| crystal | symmetry | system | method | remark | result | measured |
|---|---|---|---|---|---|---|
| Zr₂PdH₂ | No. 139 | (112) face | GGA-PBE | - | surface energy γ 1.63 J/m2 | - |
| Ge, doped with 10^20.29 cm⁻³ Ga, grown at 420 °C | - | - | Our DFT code (r2SCAN) | in holes, at the solubility limit | log10 of the maximum achievable doping in cm⁻³ 20.60 | - |
| ThAlGeSi | Cmcm | - | r2SCAN meta-GGA | - | enthalpy of formation -0.43 eV per atom | - |
| Ba₂Rh₃IrP₄ | No. 115 | - | r2SCAN meta-GGA | - | net magnetic moment μ 0.00 μB per atom | - |
| AcGaGe | P63/mmc | - | r2SCAN meta-GGA | - | D_calc 8.04 g/cc; cohesion energy 4.17 eV per atom; D(EF) 0.335 per eV per atom | - |
| NaVTeO₆ | No. 113 | - | r2SCAN+U | - | enthalpy of formation -1.73 eV per atom | - |
| beta-LAH | - | - | rev-vdW-DF2 | - | mean atomic volume 8.9 Å^3/atom | LiAlH4 (P21/c): volume = 11.47 Å³/atom (diffraction) |
| H2N–Si–Si(NH)–H dimers at +1.5% strain | - | - | Quantum ESPRESSO (PBE, equivalent core) | - | N 1s chemical shift -0.21 eV; Si(2p) core-electron binding energy shift at the right atom 0.39 eV | - |